Calculated properties

When hexagonal CaGeH4 (P-6m2) is calculated with PET-MAD-S 1.6 (machine-learned potential) (remark: doubtful: it relaxed to a cell whose proportions differ from the given one's by over 8%), the volume is 10.0 Å³ per atom.
We ran r2SCAN meta-GGA on SnGe2Si2 (R3m) (at 2 GPa) and found that its volume is 23.3 Å³ per atom.
We ran GGA-PBE on monoclinic PbGa2O4 (Cc) and found that its volume is 16.0 Å³ per atom. Experimentally, PbGa2O4 (P1) has a volume of 15.07 Å³/atom (diffraction).
When Pt2Mo-type VNi2 (Immm) (-0.5% biaxial strain in the (100) plane) is calculated with DFT-LDA, the volume is 10.6 Å³ per atom. Measurements on unstrained VNi2 (Immm) find a volume of 11.57 Å³/atom (diffraction).
We ran PET-OMat-S+D3(BJ) (machine-learned potential) on forsterite (magnesium orthosilicate) (at 7.5 GPa) and found that its volume is 9.9 Å³ per atom. Experimentally, Mg2SiO4 (Pnma) at ambient pressure has a volume of 10.34 Å³/atom (diffraction).
When gallium(III) nitride (+1.5% biaxial strain in the (11-20) plane) is calculated with GGA-PBEsol, the volume is 11.8 Å³ per atom. When unstrained GaN (P63mc) is measured, the volume is 11.52 Å³/atom (diffraction).
When ReO3-type aluminum trifluoride (+3% uniaxial strain along [001]) is calculated with GGA-PBE, the volume is 12.3 Å³ per atom. Experimentally, unstrained AlF3 (R-3c) has a volume of 10.90 Å³/atom (diffraction).
We ran GGA-PBE on spinel MgV2O4 (Fd-3m) (remark: not the ground state) and found that its volume is 10.8 Å³ per atom. In experiments on MgV2O4 (Fd-3m), the volume is 10.66 Å³/atom (diffraction).
When hexagonal Hf3Co3Ge2Si (P-62m) is calculated with PET-OMat-S (machine-learned potential), the volume is 14.9 Å³ per atom.
When tetragonal Ni5Pd3 (I4/mmm) is calculated with GGA-PBE, the volume is 12.7 Å³ per atom.
When SiZrO4 (Cmmm) is calculated with SevenNet-l3i5 (machine-learned potential), the volume is 10.7 Å³ per atom. Measurements on SiZrO4 (I41/amd) find a volume of 10.97 Å³/atom (diffraction).
We ran rigid-ion Morse (force field) on monoclinic MgZnSn2O6 (Pm) and found that its volume is 11.6 Å³ per atom.